HgZnC2O6 (R-3, #148)
functional: revPBE
calculated bandgap: 2.06 eV

cubic Rb2S
functional: GW (G₀W₀@PBEsol)
calculated bandgap: 3.59 eV

SrMnO3 (Pm-3m, #221), pressure: 4.5 GPa
functional: DFT-r2SCAN
remark: doubtful: the gap is so narrow that the bands may be crossed or inverted
calculated bandgap: 0.02 eV
experiment: SrMnO3 (4H hexagonal perovskite, P63/mmc): band gap 2.5 eV (film, UV-Vis transmission)

BaAl2TiO6 (R32, #155)
functional: PBE0
calculated bandgap: 3.52 eV

Li3AgBr4 (R-3m, #166)
functional: DFT-PBEsol
calculated bandgap: 2.88 eV

Pb2HfTiO6 (P4mm)
functional: SCAN
calculated bandgap: 2.76 eV

NaBiNb2O6 (P4mm, #99), keeping the NaBiZr2O6 lattice
functional: DFT-PBEsol
calculated bandgap: 0.00 eV

HfZrS4 (P2/m, #10), biaxial ε∥ = +1%, (100) plane
functional: DFT-PBEsol
calculated bandgap: 0.68 eV

cubic perovskite KTaO3, +3% [110] uniaxial strain, lateral dimensions fixed
functional: HSE06@PBE
calculated bandgap: 3.81 eV
experiment: unstrained KTaO3 (Pm-3m): band gap 3.5 eV (powder, diffuse reflectance)

EuSnN2 (P3m1, #156), biaxial ε∥ = +0.8%, (0001) plane
functional: DFT-PBE
calculated bandgap: 0.00 eV

Cu2GaAl3 (Pmmm)
functional: PBE+D3(BJ)
calculated bandgap: 0.00 eV

chalcopyrite MgSiN2
functional: DFT-PBEsol
calculated bandgap: 3.37 eV
experiment: MgSiN2 (Pna21): band gap 5.6 eV (X-ray emission and absorption)